Calculated properties

r²SCAN predicts that ordered In0.25Ga0.25Al0.5Sb0.5As0.5 [Cm, #8] has a volume of 27.3 Å³/atom.
r²SCAN predicts that ordered Cd0.2Mg0.8S0.2Te0.8 [Imm2, #44] has a volume of 31.7 Å³/atom.
r²SCAN gives Cu2Pt [P-62m, #189] a volume of 13.3 Å³/atom.
r²SCAN+D3(BJ)-ATM gives Ag2Ca [Imma, #74] (biaxially strained by -1.5% in the (010) plane) a volume of 22.3 Å³/atom. Experiment gives unstrained Ag2Ca (Imma) a volume of 23.05 Å³/atom (diffraction).